Compound  Space group  Case  Functional  Remark  Result  lab value
Ni3CoGe2Si2  No. 25  -2.4% axial strain in the [010] direction  r²SCAN  -  electronic density of states near the Fermi level (within about 0.4 eV) 0.350 states/eV per atom; σ_uniaxial (tensile > 0) -0.096 GPa  -
ScKSiO4  No. 173  -  PBEsol  -  me* 0.54 m_0  -
Al2LuYO6  No. 164  under biaxial strain of -3.6% in the (0001) plane, other dimensions fixed  HSE06@PBE  -  theoretical minimum direct band gap 6.685 eV  -
Ag6MnO4  P63mc  -  HSE06  -  theoretical bandgap 0.00 eV  -
AlSc2N3  No. 164  -1.6% axial strain in the [0001] direction  PBEsol  -  theoretical bandgap 0.18 eV  -
SnCO4  No. 9  -  SevenNet-l3i5 (machine-learned potential)  -  formation energy -1.17 eV per atom  -
CdZn5S5Se  P3m1  -0.8% biaxial strain in the (10-10) plane  Stillinger-Weber (force field)  -  volume per atom 20.9 A^3/atom  -
cesium telluride  No. 225  -  PET-OMat-S (machine-learned potential)  -  volume per atom 61.0 A^3/atom  -
KFe2S6  Fd-3m  at 8 GPa  PBE  not the ground state  lattice constant a 10.91 angstrom; ρ 3.511 g cm⁻³; avg. NN distance rNN 2.304 angstrom  -
Na2TaNbO6  R3  -  PBE  -  me* 0.73 m_0  -
WNb2Ta2C5  No. 166  biaxial ε∥ = +2%, (0001) plane  PBEsol  -  lattice constant a 3.192 angstrom; cell length c 37.67 angstrom; ρ 11.87 g cm⁻³; avg. NN distance rNN 2.221 angstrom; d_min(Nb–first shell) 2.231 angstrom; longest Nb–X distance (X = first-shell neighbor) 2.257 angstrom  -
Fe2Ti  No. 12  -  PBEsol  not the ground state  mean bond length between the Ti site and its 12 nearest neighbours 2.626 angstrom  -
SnSc2CdO6  No. 187  in the CdIn2SnO6 lattice  LDA  -  theoretical bandgap 0.00 eV  -
Zr2SiN4  I-42d  -  PET-OMAD-S+D3(BJ) (machine-learned potential)  -  formation energy -1.51 eV per atom  -
GaInScN3  No. 156  -  PET-OMAD-S (machine-learned potential)  -  incompressibility 194 GPa  -
InYAg2S4  No. 82  -  revPBE  -  me* 0.31 m_0  -
titanium aluminide  No. 62  -  PBEsol  -  formation energy -0.39 eV per atom  TiAl (P4/mmm): formation enthalpy -0.3638 eV/atom
NaSbSe2  No. 166  in the NaAsSe2 lattice  SevenNet-l3i5+D3(BJ) (machine-learned potential)  -  single-crystal elastic constant C44 31.86 GPa; ν (Hill average) 0.344; aggregate compressional wave velocity VP 4.186 km/s; polycrystalline shear wave velocity 2.042 km/s; Debye temperature (elastic) 241.2 K  -
NbK3O8  No. 121  -  r²SCAN  -  volume per atom 15.0 A^3/atom  -
lithium iridate  No. 12  -  AM05  -  highest spin magnetic moment among all atomic sites 0.339 Bohr magnetons  Li2IrO3 (Fddd): ordered moment 0.47 μB (for Ir, for a moment that rotates on an ellipse, at 5.6 K, by neutron diffraction, on a powder)
Pd2GeSi  P21/m  -  r²SCAN  -  lattice constant a 5.657 angstrom; cell parameter along the b axis 3.503 angstrom; cell length c 6.254 angstrom; ρ 8.403 g cm⁻³; avg. NN distance rNN 2.457 angstrom; conventional unit cell angle β 90.04 deg  -
BiYO4  No. 141  -  MACE-MPA-0 (machine-learned potential)  -  lowest ω_opt(Γ) (< 0 if imaginary) 11.23 1/cm  -
Ti2PbBaO6  No. 38  biaxial ε∥ = +0.75%, (001) plane  PBEsol  -  lattice constant a 7.909 angstrom; cell parameter along the b axis 5.677 angstrom; cell length c 5.666 angstrom; ρ 7.000 g cm⁻³; avg. NN distance rNN 2.032 angstrom; d_min(Ti–first shell) 1.857 angstrom  -
CaNa2OF2  No. 123  biaxial ε∥ = -0.5%, (001) plane  HSE06@PBE  -  theoretical minimum direct band gap 3.811 eV  -
boron nitride  No. 42  -3% axial strain in the [010] direction  r2SCAN+rVV10  without LO-TO splitting  highest phonon wavenumber at q = 0 (without LO–TO splitting) 1364 1/cm  unstrained BN (hexagonal, AA' stacking, P63/mmc): highest zone-centre phonon 1366 cm⁻¹ (Raman spectroscopy)
In2Ga3AlN6  Pm  -0.75% biaxial strain in the (001) plane  PBE  -  lattice constant a 5.690 angstrom; cell parameter along the b axis 3.286 angstrom; cell length c 8.221 angstrom; ρ 5.939 g cm⁻³; avg. NN distance rNN 1.973 angstrom; d_min(In–first shell) 2.099 angstrom  -
InPdAu2  No. 123  -  PET-MAD-S 1.6 (machine-learned potential)  -  volume per atom 17.5 A^3/atom  -
brunogeierite (GeFe2O4)  -  biaxial ε∥ = +2.4%, (110) plane  PW91  -  electronic density of states near the Fermi level (within about 0.4 eV) 0.464 states/eV per atom; spin polarisation near the Fermi level -98.80 %; highest spin magnetic moment among all atomic sites 3.638 Bohr magnetons  GeFe2O4 (Fd-3m): ordered moment 3 μB (for Fe, give or take 0.1, in a non-coplanar order with six propagation vectors, by neutron diffraction, on a single crystal)
high-temperature clinoenstatite (magnesium metasilicate)  No. 15  +1% axial strain in the [001] direction  PET-MAD-S 1.6 (machine-learned potential)  -  volume per atom 10.8 A^3/atom  unstrained MgSiO3 (Pbca): volume 10.41 Å³/atom (diffraction)
B2 InPd  -  -  PBE  -  lattice constant a 3.306 angstrom; ρ 10.17 g cm⁻³; avg. NN distance rNN 2.863 angstrom; d_min(In–first shell) 2.863 angstrom; longest In–X distance (X = first-shell neighbor) 2.863 angstrom  a = 3.243 Å
rocksalt barium sulfide  No. 225  pressurized to 0.5 GPa  PBEsol0  -  theoretical minimum direct band gap 4.052 eV  BaS (NaCl structure, Fm-3m) at ambient pressure: smallest direct gap 3.94 eV (2 K, at X)
VNbO4  No. 65  +2.25% axial strain in the [001] direction  r²SCAN  -  net spin moment 0.33 Bohr magnetons per atom  -